Al9NiPt5 (R3) was studied in GAM, where its formation energy equals -0.48 eV/atom.

tetragonal Ta4Mg5 (I4/mmm, no. 139) was studied in PET-OMAD-S (machine-learned potential), where its formation energy equals 0.23 eV/atom.

Within HSE06, tetragonal Co2CaBP (I4mm, no. 107) (remark: doubtful: it includes the strain energy of another functional's geometry) is found to have a formation energy of -0.40 eV/atom.

Within PET-OMat-S (machine-learned potential), hexagonal MnBa3N3 (P63/m, no. 176) is found to have a formation energy of -0.72 eV/atom.

Within WC, triclinic Co4ZrHf5Sc4 (P1, no. 1) (remark: doubtful: it includes the strain energy of another functional's geometry) is found to have a formation energy of -0.24 eV/atom.

Pd2Au5Hg2 (C2/m) was studied in PET-OMAD-S (machine-learned potential), where its formation energy equals -0.07 eV/atom.

Within PET-OMat-S (machine-learned potential), monoclinic TaHfS3Se (Pm, no. 6) (remark: doubtful: it includes the strain energy of another functional's geometry) is found to have a formation energy of -1.23 eV/atom.

monoclinic Ga4InAlSeS5 (Cm, no. 8) was studied in r²SCAN+D3(BJ), where its formation energy equals -0.80 eV/atom.

tetragonal Rh5Hf4Sc (P4/mmm, no. 123) was studied in r2SCAN, where its formation energy equals -0.93 eV/atom.

Within OFR2, monoclinic Cu2Y2O5 (C2/m, no. 12) (remark: doubtful: it includes the strain energy of another functional's geometry) is found to have a formation energy of -2.31 eV/atom. Experiment gives Cu2Y2O5 (Pna21) a formation enthalpy of -2210 kJ/mol (powder, 298.15 K).

monoclinic Al3Ag4 (C2/m, no. 12) was studied in PBEsol, where its formation energy equals -0.09 eV/atom.

Within rVV10, FeCoNi6 (Fm-3m) (remark: doubtful: it includes the strain energy of another functional's geometry) is found to have a formation energy of -0.01 eV/atom.

Within r²SCAN+rVV10, alpha-PbO2 (Pbcn, no. 60) is found to have a formation energy of -1.03 eV/atom. When PbO2 (Pbcn) is measured, the formation enthalpy is -265.95 kJ/mol (α (columbite type)).

WMo4Se10 (Cm) was studied in r²SCAN+SOC (remark: doubtful: it includes the strain energy of another functional's geometry), where its formation energy equals -0.71 eV/atom.

tetragonal GaCdZnLiSe4 (I-4, no. 82) was studied in PBEsol, where its formation energy equals -0.75 eV/atom.

Within HSE06, Nb3WC4 (Fmm2) (remark: doubtful: it includes the strain energy of another functional's geometry) is found to have a formation energy of -0.20 eV/atom.

Within HSE06+D3(BJ), Sb2AsTeS (C2/m) (remark: doubtful: it includes the strain energy of another functional's geometry) is found to have a formation energy of -0.13 eV/atom.

Within rev-vdW-DF2, trigonal AlSiO3 (P-31m, no. 162) (remark: doubtful: it includes the strain energy of another functional's geometry) is found to have a formation energy of -2.89 eV/atom.

tetragonal TaTiSb (I4/mmm, no. 139) was studied in PBEsol, where its formation energy equals -0.37 eV/atom.

Within PBEsol+D3(BJ), a sheet of Sb6Se4Te5 (C2/m) (1 layer) (remark: doubtful: it includes the strain energy of another functional's geometry) is found to have a formation energy of -0.03 eV/atom.

A sheet of ZrTaSn2Se8 (P2/m) (1 layer) was studied in MACE-MPA-0 (machine-learned potential) (remark: doubtful: it includes the strain energy of another functional's geometry), where its formation energy equals -0.69 eV/atom.

monoclinic Co8Nb5Ta3 (Cm, no. 8) was studied in MACE-MPA-0 (machine-learned potential), where its formation energy equals -0.17 eV/atom.

monoclinic In2Ni2Ca (C2/m, no. 12) was studied in r²SCAN+rVV10, where its formation energy equals -0.28 eV/atom.

Within LDA, orthorhombic MoVSi2Ge2 (Aem2, no. 39) is found to have a formation energy of -0.31 eV/atom.

Within HSE06, trigonal NbHf5C3 (P31m, no. 157) is found to have a formation energy of -0.70 eV/atom.

cubic Pt6CoFe (Fm-3m, no. 225) was studied in r2SCAN, where its formation energy equals -0.21 eV/atom.

Within LDA, triclinic Pb2SnO4 (P1, no. 1) is found to have a formation energy of -1.45 eV/atom.

Within r2SCAN, orthorhombic MnRbCs2O4 (Imm2, no. 44) is found to have a formation energy of -1.85 eV/atom.

Within LDA, triclinic Cd2Pb4O4Br3Cl (P1, no. 1) (remark: doubtful: it includes the strain energy of another functional's geometry) is found to have a formation energy of -1.28 eV/atom.

cubic Ga2Ti3N (P4132, no. 213) was studied in r2SCAN, where its formation energy equals -1.02 eV/atom.

monoclinic Bi4HgZnRb4Cs4 (C2/m, no. 12) was studied in PET-MAD-S 1.6 (machine-learned potential), where its formation energy equals -0.51 eV/atom.

hexagonal Ba3As2Sb (P-62m, no. 189) was studied in HSE06, where its formation energy equals -1.21 eV/atom.